First-principles data

1. tetragonal ZnMn in No. 123, parallel spins: DFT-PBEsol volume 12.8 Å³ per atom [measured: ZnMn (Pm-3m): volume 14.47 Å³/atom (diffraction)]
2. trigonal PbNi3CoGe in No. 156: MACE-MPA-0 (machine-learned potential) lowest optical phonon at the zone centre (negative if imaginary) 76.39 cm⁻¹
3. tetragonal HgCuAgGeTe4 in No. 82: PET-OMAD-S (machine-learned potential) bulk modulus 48 GPa
4. trigonal AlNaSe2 in No. 164: SevenNet-0+D3(BJ) (machine-learned potential) elastic constant C44 23.10 GPa, Poisson's ratio (Hill average) 0.284, longitudinal speed of sound in a polycrystal 4.689 km/s, transverse speed of sound in a polycrystal 2.577 km/s, elastic Debye temperature 312.0 K